Simulation summary

formula & space group & case & functional & mean atomic volume [Å3/atom] & expt. \\
\hline
LaB6 & Pm-3m & -2.4% biaxial strain in the (001) plane & GGA-PBEsol & 9.6 & unstrained LaB6 (Pm-3m): volume 10.26 Å³/atom (diffraction) \\